Q: What does PET-OMAD-S (machine-learned potential) give for the (100) face of ordered InP0.5As0.5 (Pca2_1, #29) (3.6 Å film)?
A: The surface energy σ is 0.39 J/m².

Q: What does hybrid DFT (HSE06) give for the barium zirconium tin oxide Ba2ZrSnO6 (P4/mmm, #123)?
A: The calculated width of the largest electronic gap close to E_F is 5.032 eV and the calculated energy gap between occupied and unoccupied states is 5.032 eV.
Measurements on BaZr0.5Sn0.5O3 (alloy, Pm-3m) find a band gap of 4.2 eV (UV-vis diffuse reflectance at room temperature).

Task: estimate the SOGGA result for the Te_I defect in RaBiO2I (Cmcm, #63) (1 in 8).
Answer: total spin magnetic moment of the cell 1 μB

Task: estimate the hybrid DFT (HSE06) result for the (100) face of hafnium titanium nitride Hf5TiN5 (C2/m, #12) (9.4 Å film).
Answer: average DOS within approximately ±0.2 eV of the Fermi level 0.349 states/eV per atom

Task: estimate the DFT (r2SCAN) result for the (010) face of cobalt rhodium arsenide CoRhAs2 (P2_1/m, #11) (7.0 Å film).
Answer: surface energy σ 1.23 J/m²

Task: estimate the hybrid DFT (HSE06) result for a (010)-oriented film of Ir-Rh-In compound IrRh2In3 (about 13 Å thick ({110} on the underlying cubic axes)).
Answer: vacuum work function 4.62 eV

Q: What does DFT (r2SCAN) give for the platinum antimonide Pt7Sb (Fm-3m, #225)?
A: The average DOS within approximately ±0.4 eV of the Fermi level is 0.956 states/eV per atom.

Task: estimate the optB86b-vdW result for a neutral Mg vacancy in MgPd4In3 (I4/mmm) (32-atom cell).
Answer: average DOS within approximately ±0.4 eV of the Fermi level 0.382 states/eV per atom

Q: What does DFT (r2SCAN) give for the P_N defect in epsilon-Ni3N (25% P)?
A: The lattice parameter a is 4.694 Å, the unit-cell parameter c is 4.275 Å, the average distance from the dopant site to its 6 nearest neighbors is 2.114 Å and the volume change per atom is 6.227 %.

Task: estimate the DFT (r2SCAN) result for the (010) face of InGaAsSb (Cm, #8) (10.8 Å film).
Answer: nearest-neighbor distance averaged over all atoms 2.554 Å, slab thickness d between the centres of the outermost atoms 9.657 Å and minimum interatomic distance 2.428 Å

Task: estimate the AM05 result for the Ta-Ru compound TaRu5 (P-62m, #189) (remark: doubtful: it includes the strain energy of another functional's geometry).
Answer: formation enthalpy -0.08 eV atom⁻¹

Q: What does DFT (PBEsol) give for the Sc-Fe-Ga compound ScFe6Ga6 (C2/m, #12) (remark: doubtful: it relaxed to a cell whose proportions differ from the given one's by over 8%)?
A: The average DOS within approximately ±0.4 eV of the Fermi level is 0.564 states/eV per atom, the spin polarisation near the Fermi level is -25.02 % and the max. atomic spin moment m_s is 1.863 μB.